Computed values

| Formula | Symmetry | Case | Functional | Mean atomic volume [A^3/atom] | observed |
|---|---|---|---|---|---|
| M'-type lutetium tantalate | - | [010] axis strained uniaxially by +0.5% | SevenNet-l3i5 (machine-learned potential) | 12.6 | unstrained LuTaO4 (P2/c): volume = 11.92 Å³/atom (diffraction) |
| Sn3Ge5 | Pm | +1% biaxial strain in the (001) plane | PET-OMAD-S (machine-learned potential) | 27.6 | - |
| Mg3GaP | Pm-3m | - | PBEsol | 22.7 | - |
| ordered AlP0.5As0.5 | R3m, no. 160 | (11-20)-plane biaxial strain: -2.4% | GFN1-xTB (tight binding) | 20.8 | - |
| B2 AuCd | - | - | PBEsol | 18.3 | volume = 18.30 Å³/atom (diffraction) |
| zirconium tetrachloride | P2/c, no. 13 | - | LDA | 24.6 | volume = 27.82 Å³/atom (diffraction) |
| ordered Ba0.5Sr0.5TiO3 | P4/mmm, no. 123 | - | PBEsol | 12.1 | - |
| LaYIn2O6 | P4/mmm | - | PBEsol | 13.7 | - |